First-principles data

HSE06+BSE predicts that a 2D sheet of GeS (#186) (1 layer) has an E_B of the lowest-lying direct exciton of 1.050 eV and an energy of the first bright exciton of 2.421 eV.

BEEF-vdW predicts that Ge at the Te position (Ge_Te) in chalcopyrite CuGaTe2 (1 in 16) (remark: doubtful: it includes the strain energy of another functional's geometry) has a substitutional energy of 1.40 eV.

GGA-PBEsol predicts that Ba4Ca2FeRuSe12 (C2/m) has an atomic volume of 26.9 Å³/atom.

rev-vdW-DF2 predicts that a (11-20)-oriented WMo2AlN4 surface (#156) (7.4 Å film) (remark: doubtful: it includes the strain energy of another functional's geometry) has a surface energy per unit area of 1.61 J/m².

HSE predicts that a (001) film of Y3Ag8 (about 11 Å thick ({210} on the underlying cubic axes)) has a workfunction of 3.93 eV.

r²SCAN gives FrCs3CuBr3 (#38) a ΔE_f of -1.42 eV per atom.

B3LYP predicts that PbFe2P4O14 (#2) (remark: not the ground state) has a calculated largest eigenvalue gap in the neighborhood of the Fermi level of 3.640 eV, a calculated HOMO-LUMO energy gap ΔE_HL of 3.640 eV and a maximum local spin moment of 4.189 μB.

HSE predicts that Ba4CaMg3Ge4 (Pm) has an average distance from Ca to its 4 nearest neighbors of 3.060 angstrom and an average distance from Mg to its 4 nearest neighbors of 2.965 angstrom.

LDA gives Cu at the Ni position (Cu_Ni) in UNi4Zn (#216) (1 in 16) a substitutional energy of 0.59 eV.

MVS gives a (10-10)-oriented Au6GeBi2 surface (#164) (10.1 Å film) a workfunction of 4.49 eV.

Measurements on GaTaO4 (P2/c) find a band gap of 4.61 eV (powder, diffuse reflectance). HISS predicts that GaTaO4 (#60) has a calculated band gap of 5.52 eV.

HSEsol+SOC gives a (001)-oriented BiSO3F surface (#11) (12.9 Å film) a calculated smallest valence-to-conduction band gap at the same k-point of 2.984 eV.

GGA-PBEsol predicts that Ta substituting for Sn in CoSn2 (I4/mcm) (1 in 16) has a N(E) within ~0.4 eV of E_F of 0.555 states/eV per atom.

GGA-PBEsol gives the (010) surface of V4Ni2P3 (Amm2) (20.9 Å film) an avg. NN distance r_NN of 2.301 angstrom, a film thickness measured between the outermost atomic centers of 19.48 angstrom and a smallest interatomic separation of 2.181 angstrom.

AM05 gives Ge at the Si position (Ge_Si) (next to 3 Hf and 6 Pt) in ScHfPt4Si2 (#38) (25% Ge) a N(E) within ~0.4 eV of E_F of 0.348 states/eV per atom.

r²SCAN gives C at the B position (C_B) in MgRh2PtB (#123) (1 in 8) a substitutional energy of 1.01 eV.

LDA gives GaAl2B2P3N2 (#44) a N(E) within ~0.4 eV of E_F of 0.093 states/eV per atom.

r²SCAN gives the (110) surface of Y3Ru2Zn (P4/mmm) (9.6 Å film) an avg. NN distance r_NN of 2.852 angstrom, a film thickness measured between the outermost atomic centers of 7.422 angstrom and a smallest interatomic separation of 2.716 angstrom.

optPBE-vdW predicts that neutral Ga on the Ag site (Ga_Ag) in Ag2Ga3Al6 (#166) (44-atom cell, from the pure elements) (remark: doubtful: it includes the strain energy of another functional's geometry) has a ΔE_f of 0.28 eV.

HSE predicts that a neutral Pd-on-Pt antisite in PtPd (P-6m2) (36-atom cell, Pt-rich) (remark: doubtful: it includes the strain energy of another functional's geometry) has a ΔE_f of 0.08 eV.

r²SCAN+D3(BJ) gives a 2D sheet of KSnFI2 (#11) (2 layers) a cleavage energy E_cl of 0.26 J/m².

rVV10 gives Zr4RuPd (#123) a N(E) within ~0.4 eV of E_F of 0.840 states/eV per atom.

PET-OMat-S (machine-learned potential) gives Cu at the Mg position (Cu_Mg) in Li2Mg2BiAs (#115) (1 in 8) a substitutional energy of 1.42 eV.

In the lab, Ta2O5 (phase not stated) shows an electron affinity of 3.3 eV. WC gives a (110)-oriented B-Ta2O5 surface (9.1 Å film) an electron affinity of 3.52 eV.

optB88-vdW predicts that Zr at the Mg position (Zr_Mg) in β-Mg2Si (6.25% Zr) (remark: doubtful: the moment doesn't fit the electron count, so bands are partly filled on this k-mesh) has a total magnetic moment per cell of 1.183 μB and a maximum local spin moment of 0.315 μB.

r²SCAN+D3(BJ) predicts that In4Se3S (Pm) has a unit-cell edge length a of 6.900 angstrom, a length of lattice vector b of 3.986 angstrom and a unit-cell edge length c of 8.683 angstrom.

r²SCAN gives a neutral O monovacancy (v_O) (5-fold site) in K2BaMnV2O8 (#164) (28-atom cell) a calculated largest eigenvalue gap in the neighborhood of the Fermi level of 1.063 eV and a calculated HOMO-LUMO energy gap ΔE_HL of 1.063 eV.

WC gives the (110) surface of Hf2FeIn (P4/mmm) (8.6 Å film) a workfunction of 3.90 eV.

LDA gives neutral Ir on the Nb site (Ir_Nb) (site 1 of 2) in Nb2Mo4IrAl (#6) (32-atom cell) a N(E) within ~0.4 eV of E_F of 0.910 states/eV per atom.

GGA-PBEsol gives Hf2ZrNbN3 (#160) a ΔE_f of -1.43 eV per atom.

PET-OMat-S (machine-learned potential) gives neutral In on the Hf site (In_Hf) in MgIn2HfO6 (#146) (40-atom cell, from the pure elements) a ΔE_f of 6.86 eV.

HSE predicts that MgSc2Mn (P4/mmm) has a N(E) within ~0.2 eV of E_F of 0.677 states/eV per atom, an electron spin polarization in an energy window around E_F of -38.99 % and a maximum local spin moment of 3.886 μB.